Computed values

LDA+U gives C14H24CoN2O15As4 in C2/c a computed band gap of 2.3 eV.

MGGAC predicts that Hf3SSe3Te2 in Cm ((100)-plane biaxial strain: -1.6%) has a computed band gap of 0.3 eV.

r2SCANh gives ilmenite-type CuVO3 in R-3 ([0001] axis strained uniaxially by +3%) a computed band gap of 1.3 eV.

LDA predicts that CsZnCoH6 in P312 has a computed band gap of 1.5 eV.

TM predicts that RhSn2 in Cmce (biaxially strained by +2% in the (010) plane, cell otherwise fixed) has a computed band gap of 0.0 eV. Experimentally, unstrained RhSn2 (C16, I4/mcm) has a band gap of 0 eV (a metal, no gap).

GW (G₀W₀@PBEsol) predicts that hexagonal lithium antimonide in P6_3/mmc ((0001)-plane biaxial strain: +1.2%) has a computed band gap of 1.1 eV. In experiments on Li3Sb (hexagonal, P63/mmc), the band gap is 1.0 eV (n-type).

HLE16 gives Ba2PbTe3 in P-3m1 (biaxially strained by +2% in the (0001) plane, cell otherwise fixed) a computed band gap of 2.4 eV.

HSE06 gives MnCdNi2 in I4/mmm (in the unit cell of MnCdAl2) a computed band gap of 0.0 eV.

HSE06 gives SrGeH6 in Fm-3m a computed band gap of 2.2 eV.

GW (G₀W₀@r2SCAN) predicts that chalcopyrite magnesium silicon phosphide has a computed band gap of 2.2 eV. Experimentally, it has a band gap of 2.03 eV (chalcopyrite).

r2SCAN predicts that AgInTe2 (silver indium telluride) in Pca2_1 (remark: doubtful: the gap is so narrow that the bands may be crossed or inverted) has a computed band gap of 0.1 eV. In experiments on AgInTe2 (chalcopyrite, I-42d), the band gap is 0.96 eV.

HSE06 gives Cd3Pb3S2Se4 in P3m1 a computed band gap of 1.8 eV.

HSE06 predicts that LaInH6 in R-3m (in the unit cell of LaRhH6) has a computed band gap of 0.0 eV.

SCAN gives NbHfB2 in Amm2 (on the lattice of NbMoB2) a computed band gap of 0.0 eV.

HSE06+D3(BJ) predicts that SnSeS in P-4m2 has a computed band gap of 1.1 eV. When SnSeS (alloy, P-3m1) is measured, the band gap is 1.59 eV (nanostructure, diffuse reflectance).

rev-vdW-DF2 predicts that B2 ZnY in Pm-3m has a computed band gap of 0.0 eV. As measured, ZnY (Pm-3m) has a band gap of 0 eV (a metal, no gap).

HSE06 predicts that Co5Cu7 in Cmmm has a computed band gap of 0.0 eV.

HSE06 predicts that ZnGeO3 (zinc metagermanate) in R32 has a computed band gap of 3.7 eV.

HSEsol predicts that Sr3Al2In4 in C2/m has a computed band gap of 0.0 eV.

PBEsol gives K2Au in P6/mmm (in the unit cell of K2Cu) a computed band gap of 0.0 eV.

r2SCAN predicts that Au2PdIn in I4/mmm has a computed band gap of 0.0 eV.

HSE06 predicts that CdHgZn2S3Se in Cm has a computed band gap of 1.8 eV.

PBEsol gives HfN (hafnium mononitride) in P-62m (biaxially strained by +3% in the (0001) plane, cell otherwise fixed) a computed band gap of 0.0 eV. As measured, unstrained HfN (Fm-3m) has a band gap of 0 eV (a metal, no gap).

HSEsol predicts that NaTaF3 in Imma (remark: doubtful: the cells may be in different spin or electronic states, so their differences needn't come from the stated change) has a computed band gap of 0.0 eV.

mBEEF gives Nb2MoGa2 in P4/mbm a computed band gap of 0.0 eV.

HSE06 gives Mg2HgSSe2 in Cmc21 a computed band gap of 2.6 eV.

WC gives Li3RhH6 in C2/m a computed band gap of 3.0 eV.

SCAN predicts that ordered Sn0.5Ge0.5Se in Pmmm has a computed band gap of 0.0 eV.

PBEsol predicts that PtCuZn4 in C2/m has a computed band gap of 0.0 eV.

PBEsol gives TiMo4Ru in C2/m a computed band gap of 0.0 eV.

revTPSS predicts that Ti5Pt4NiGe5 in R3m has a computed band gap of 0.8 eV.

rev-vdW-DF2 gives Ca2MnI6 in P-31m (at 1 GPa) a computed band gap of 1.6 eV.